Calculated properties

Crystal  Symmetry  experiment  Method  Volume [Å³ per atom]
triclinic LaAu3Sb2  P-1, #2  -  r2SCAN  24
triclinic Co2MnTi3(PO4)6  P1, #1  -  r2SCAN+U  12
NbPt12Zn3  P4/mmm  -  r2SCAN  15
monoclinic SnBF4  P2_1/c, #14  -  r2SCAN  13
tetragonal NbS  I4_1md, #109  NbS (P-6m2): volume 15.55 Å³/atom (diffraction)  r2SCAN  16
monoclinic Na3CeSc2S6  C2/m, #12  -  r2SCAN  22
monoclinic MgTeO4  P2_1/c, #14  -  r2SCAN  11
YScPd2Ga2  P-3m1  -  r2SCAN  19
RbSrTaS4  P21/m  -  r2SCAN+rVV10  29
tetragonal MgZn2MnS4  I-42m, #121  -  r2SCAN  21
tetragonal Ca4H6O  P4_2/nmc, #137  -  r2SCAN  14
CsTlAsH  P3m1  -  r2SCAN+rVV10  31
monoclinic SrBi2Mo4O16  C2/c, #15  -  r2SCAN  14
monoclinic NbV8Al2  C2/m, #12  -  r2SCAN  14
orthorhombic BaPdBi3  Pmn2_1, #31  -  r2SCAN+rVV10  31
orthorhombic AuSb3  Cmmm, #65  AuSb3 (Im-3m): volume 28.09 Å³/atom (diffraction)  r2SCAN+rVV10  25
monoclinic C12H10Cl2N2S2  Cc, #9  -  r2SCAN+rVV10  11
trigonal ZnNiCoF6  P-31c, #163  -  r2SCAN+U  11
orthorhombic LiAc4AgO8  Cmmm, #65  -  r2SCAN  16
trigonal InGaHfCl6  P312, #149  -  r2SCAN+rVV10  30
C13H10N4  Cc  -  r2SCAN+rVV10  10
BaSr2GeI8  P2/m  -  r2SCAN+rVV10  45
TmAu  Cmcm  TmAu (Pm-3m): volume 21.73 Å³/atom (diffraction)  r2SCAN  23
MoIn4  Im-3m  -  r2SCAN  26